With r²SCAN0, we obtain for Ba<sub>23</sub>O<sub>32</sub>ScSr<sub>8</sub> in P4/mmm a crystal density of 5.83 g/cc and a signed distance to the hull of all other phases (positive above) of 65 meV atom⁻¹. Calculations on LiCeCu<sub>2</sub>P<sub>2</sub> (0001) in P-3m1 with r²SCAN yield a non-dissociative NH<sub>3</sub> adsorption energy with the r2SCAN functional of -0.71 eV. Calculations on interstitial B in TmPt8 in I4/mmm with r²SCAN (remark: 4f moments left out) yield a B binding energy (one added atom) of 0.72 eV, a relaxation volume of one B interstitial of 9.5 Å3 and a Δμ<sub>tot</sub> of the cell upon incorporation of a single B atom of 0.00 μB. Calculations on a (112)-oriented PRuSc surface in Pnma with r²SCAN yield a work function φ of 3.97 eV. Calculations on CdMgSSe in Pca2<sub>1</sub> with HSE06 yield an average volume per atom of 25.7 Å³ per atom. Calculations on filled skutterudite Fe<sub>4</sub>NdP<sub>12</sub> with r²SCAN+rVV10 (remark: 4f moments left out) yield a net magnetic moment μ of 0.00 μB/atom. In the lab, it shows a saturation moment per atom of 0.101 μB (filled skutterudite, single crystal, 1.4 K, at 5 T, magnetization). Calculations on In<sub>3</sub>N<sub>2</sub>Y<sub>7</sub> in Cmmm with r²SCAN yield a ΔE for the lowest-energy site swap of two unlike atoms of 2.40 eV. Calculations on As<sub>24</sub>IrN<sub>8</sub>Sn<sub>15</sub>Zn<sub>16</sub> in P1 with HSE06 yield a calculated energy band gap of 0.00 eV. With r²SCAN, we obtain for a neutral oxygen vacancy (V<sub>O</sub>) in orthorhombic Nb<sub>2</sub>Ni<sub>4</sub>O<sub>9</sub> in Pbcn a net moment change per monovacancy (ΔM<sub>vac</sub>) of 0.00 μB. With r²SCAN, we obtain for half-Heusler RuTeZr a crystal density of 8.53 g/cc, a signed distance to the hull of all other phases (positive above) of -53 meV atom⁻¹ and an E<sub>coh</sub> per atom of 5.58 eV per atom. With r²SCAN+rVV10, we obtain for 2H delafossite AgCoO<sub>2</sub> a ΔE<sub>f</sub> of -1.04 eV per atom. Calculations on Au<sub>2</sub>Ga<sub>2</sub>La in P4/nmm with r²SCAN yield an incompressibility of 102 GPa. With r²SCAN, we obtain for NiO<sub>4</sub>V in C2/m an incompressibility of 145 GPa. With r²SCAN+rVV10, we obtain for the (100) surface of BaZnVF7 in P21/c a surface energy σ of 0.63 J/m^2. With r²SCAN, we obtain for Ni2Al3 in I4/mmm a crystal density of 5.28 g/cc, an E<sub>coh</sub> per atom of 4.55 eV per atom and a N(E<sub>F</sub>) of 0.236 per eV per atom. Experimentally, Ni2Al3 (P-3m1) has a density of 4.9 g/cm³. Calculations on FeMoTa<sub>6</sub> in I4/mmm with r²SCAN yield an average volume per atom of 16.8 Å³ per atom. Calculations on ZrTe7S8O32 in P1 with HSE06 yield an average volume per atom of 15.6 Å³ per atom. Calculations on GaGe<sub>5</sub>Mn<sub>6</sub>Sc in P-6m2 with r²SCAN yield a crystal density of 7.21 g/cc, a signed distance to the hull of all other phases (positive above) of 19 meV atom⁻¹, an E<sub>coh</sub> per atom of 3.79 eV per atom and a N(E<sub>F</sub>) of 0.38 per eV per atom. Calculations on CuAlSnSe4 in I-4 with r²SCAN yield a crystal density of 4.99 g/cc, a signed distance to the hull of all other phases (positive above) of 16 meV atom⁻¹ and an E<sub>coh</sub> per atom of 3.58 eV per atom. With HSE06, we obtain for chalcopyrite ZnSnP2 in I-42d a calculated minimum vertical gap between the valence and conduction bands of 1.68 eV. In experiments on it, the band gap is 1.66 eV. Calculations on C<sub>3</sub>Hf<sub>4</sub>N in R-3m with r²SCAN yield a ΔE<sub>f</sub> of -1.36 eV per atom. With r²SCAN, we obtain for a (20-21)-oriented OsSiZr surface in P-62m a surface energy σ of 2.32 J/m^2. Calculations on BrCrS<sub>4</sub>Sb<sub>2</sub> in C2/m with HSE06 yield a calculated minimum vertical gap between the valence and conduction bands of 1.77 eV and a calculated band gap with SOC of 1.74 eV. With HSE06, we obtain for CuInSiTe4 in I-4 a calculated minimum vertical gap between the valence and conduction bands of 1.94 eV, a calculated band gap with SOC of 1.62 eV, a crystal density of 5.34 g/cc and a signed distance to the hull of all other phases (positive above) of 12 meV atom⁻¹. Calculations on a (100)-oriented Ag<sub>16</sub>In<sub>15</sub>S<sub>16</sub>SbSe<sub>16</sub> surface in C2 with r²SCAN yield a surface energy σ of 0.58 J/m^2. With r²SCAN, we obtain for MgS<sub>2</sub>Zn in P-4m2 an E<sub>b</sub> (hydrogenic donor) of 66.1 meV, an effective donor Bohr radius a<sub>D</sub> of 14.7 Å and a static dielectric constant for point-charge screening of 7.4. With r²SCAN, we obtain for Mg<sub>17</sub>Sr<sub>2</sub> in R-3m (no spin) an average volume per atom of 25.7 Å³ per atom. Experimentally, Mg17Sr2 (P63/mmc) has a volume of 26.19 Å³/atom (diffraction). Calculations on B<sub>2</sub>Ru<sub>2</sub>Y in Fddd with r²SCAN yield a net magnetic moment μ of 0.00 μB/atom. With r²SCAN, we obtain for BiCa<sub>2</sub>F<sub>2</sub> in I4/mmm an average volume per atom of 20.3 Å³ per atom. Calculations on a (311)-oriented BaBiInO<sub>6</sub>Sr surface in F-43m with r²SCAN (remark: perhaps lowered by a distortion) yield a surface energy σ of 1.12 J/m^2. With r²SCANh, we obtain for Ag<sub>8</sub>Cd<sub>4</sub>S<sub>15</sub>SeSi<sub>4</sub> in Cm a calculated energy band gap of 1.94 eV. With r²SCANh, we obtain for Li<sub>2</sub>Nb<sub>4</sub>O<sub>11</sub> in Cc (no spin) a calculated minimum vertical gap between the valence and conduction bands of 4.45 eV and a crystal density of 4.53 g/cc.